{"compound": "Nb2O5", "space_group": "Pbam, no. 55", "observed": "Nb2O5 (phase not stated): formation enthalpy = -1940 kJ/mol (298 K)", "method": "DFT-PBE", "enthalpy of formation [eV per atom]": -2.67}
{"compound": "InAlS3", "space_group": "Cc", "method": "PBE0@PBE", "theoretical bandgap energy [eV]": 3.46}
{"compound": "NaAlAsI", "space_group": "Fmmm", "method": "PET-OMAD-S (machine-learned potential)", "mean atomic volume [Å^3/atom]": 26.2}
{"compound": "NbTaCP", "space_group": "P-6m2, no. 187", "method": "DFT-PBEsol", "remark": "doubtful: it includes the strain energy of another functional's geometry", "mixing enthalpy with respect to P-6m2 TaNbC2 and P-6m2 TaNbP2 [meV/atom]": 355.2}
{"compound": "WGeSi", "space_group": "Cmmm", "method": "DFT-PBE", "a-axis length [Å]": 4.654, "b [Å]": 8.075, "unit cell dimension c [Å]": 4.649, "ρ [g/cm^3]": 10.82, "⟨dNN⟩ [Å]": 2.651, "shortest interatomic distance [Å]": 2.604}
{"compound": "PtPdSi2", "space_group": "P21/m", "method": "DFT-PBEsol", "density of states within about 0.2 eV of the Fermi energy [states/eV per atom]": 0.249}
{"compound": "Cu5IrMoW", "space_group": "Amm2, no. 38", "method": "PET-OMat-S (machine-learned potential)", "enthalpy of formation [eV per atom]": 0.24}
{"compound": "ZnCd5Se6", "space_group": "R3, no. 146", "system": "neutral Se-site vacancy (site 1 of 4), 24-atom cell, from the pure elements", "method": "DFT-r2SCAN", "remark": "doubtful: it includes the strain energy of another functional's geometry", "formation enthalpy [eV]": 3.31}
{"compound": "BiSnSbTe4", "space_group": "R3m, no. 160", "system": "isolated sheet, 2 layers", "method": "DFT (LDA)", "cleaving energy [J/m^2]": 0.36}
{"compound": "MgZn3O4", "space_group": "Amm2", "method": "DFT-PBE", "mean atomic volume [Å^3/atom]": 12.9}
{"compound": "ZnMgAsCl", "space_group": "P3m1, no. 156", "method": "PBE+D3(BJ)", "remark": "doubtful", "polycrystalline shear modulus in the Voigt-Reuss-Hill approximation [GPa]": 9.58, "aggregate Young's modulus Y (VRH) [GPa]": 25.98, "elastic constant C11 [GPa]": 75.51, "elastic constant C12 [GPa]": 56.12, "elastic constant C13 [GPa]": 18.37, "elastic constant C33 [GPa]": 20.62}
{"compound": "Zn2MgO3", "space_group": "I-4m2, no. 119", "observed": "Zn2MgO3 (alloy, P63mc): band gap = 3.99 eV (film, optical transmission)", "method": "DFT (LDA)", "theoretical maximum gap around the Fermi energy [eV]": 1.416, "theoretical occupied-unoccupied gap [eV]": 1.416}
{"compound": "zinc-blende HfC", "system": "neutral interstitial Cu, 32-atom cell, C-rich", "method": "AM05", "remark": "doubtful: it includes the strain energy of another functional's geometry", "formation enthalpy [eV]": -0.94}
{"compound": "Hf2PbSrSi6O18", "space_group": "P312, no. 149", "method": "SevenNet-0 (machine-learned potential)", "transverse wave speed cT in a polycrystalline solid [km/s]": 3.152, "elastic-constant Debye temperature TD [K]": 434.5}
{"compound": "ordered Hf0.5Ti1.5N(010) slab", "space_group": "Amm2, no. 38", "system": "7.0 Å film", "method": "DFT-PBEsol", "⟨dNN⟩ [Å]": 2.051, "film thickness t from the outermost nuclear positions [Å]": 5.984, "shortest interatomic distance [Å]": 1.984}
{"compound": "ordered AlP0.5As0.5(11-20) slab", "space_group": "R3m, no. 160", "system": "9.9 Å film", "method": "WC", "electron affinity (EA) [eV]": 4.84}
{"compound": "CdI2-type GeI2", "space_group": "P-3m1", "system": "sheet, 3 layers", "method": "DFT (LDA)", "electron affinity (EA) [eV]": 4.22}
{"compound": "Ga2InAs3(010) slab", "space_group": "Imm2, no. 44", "system": "18.3 Å film", "method": "HSE06@PBE", "theoretical minimum direct band gap [eV]": 1.314}
{"compound": "ordered Sn0.25Ge0.375Si0.375", "space_group": "P1, no. 1", "system": "Ga substitutional on Si (site 4 of 6), 1 in 12", "method": "DFT-PBEsol", "a-axis length [Å]": 4.094, "b [Å]": 7.117, "unit cell dimension c [Å]": 13.62, "average bond length at the dopant site (4 nearest neighbors) [Å]": 2.466, "relative change in volume per atom [%]": 0.229}
{"compound": "ordered MgSn0.25Ge0.25Si0.5N2", "space_group": "P1, no. 1", "method": "DFT-PBEsol", "bulk modulus B [GPa]": 157}
{"compound": "chalcopyrite LiInTe2", "space_group": "I-42d", "system": "(110) surface, 13.8 Å film", "observed": "bulk LiInTe2 (tetragonal, I-42d): band gap = 1.5 eV (direct)", "method": "HSE06@PBE", "theoretical bandgap energy [eV]": 2.31}
{"compound": "ordered Ge0.5Si0.5O2(100) slab", "space_group": "Cmmm, no. 65", "system": "12.1 Å film", "method": "DFT-PBEsol", "surface energy per unit area [J/m^2]": 1.23}
{"compound": "ordered Hf0.5Zr0.5(11-20) slab", "space_group": "P-6m2, no. 187", "system": "9.7 Å film", "method": "DFT-PBE", "⟨dNN⟩ [Å]": 3.046, "film thickness t from the outermost nuclear positions [Å]": 7.794, "shortest interatomic distance [Å]": 3.010}
{"compound": "PtCu2", "space_group": "Immm", "system": "(110) surface, 10.9 Å film", "method": "RPBE", "work function φ [eV]": 4.94}
{"compound": "Cu3Ge", "space_group": "P-6m2, no. 187", "system": "In substitutional on Ge, 1 in 9", "method": "DFT-PBEsol", "a-axis length [Å]": 2.707, "unit cell dimension c [Å]": 8.216, "average bond length at the dopant site (12 nearest neighbors) [Å]": 2.718, "relative change in volume per atom [%]": 1.484}
{"compound": "LaOF(110) slab", "space_group": "F-43m, no. 216", "system": "8.2 Å film", "method": "DFT-PBE", "theoretical minimum direct band gap [eV]": 3.923}
{"compound": "BN(110) slab", "space_group": "F-43m, no. 216", "system": "12.8 Å film", "observed": "bulk BN (zincblende, F-43m): band gap = 6.4 eV (300 K, indirect)", "method": "DFT-PBE", "theoretical bandgap energy [eV]": 2.51}
{"compound": "CuCa2O3", "space_group": "Immm, no. 71", "observed": "volume = 12.56 Å³/atom (diffraction)", "method": "optB88-vdW", "mean atomic volume [Å^3/atom]": 12.7}
{"compound": "Ca4SnPbO8", "space_group": "P2/m", "method": "mBJ", "theoretical bandgap energy [eV]": 3.06}
{"compound": "ordered Hf0.6Ti0.4Se1.2Te0.8", "space_group": "P3m1, no. 156", "method": "DFT (LDA)", "density of states within about 0.4 eV of the Fermi energy [states/eV per atom]": 0.300}
{"compound": "In2Te5", "space_group": "Cmc21, no. 36", "system": "isolated sheet, 1 layer", "method": "PET-MAD-S 1.6+D3(BJ) (machine-learned potential)", "cleaving energy [J/m^2]": 0.31}
{"compound": "BiSbSeTe2", "space_group": "P2/m, no. 10", "method": "PET-OMat-S+D3(BJ) (machine-learned potential)", "bulk modulus B [GPa]": 34}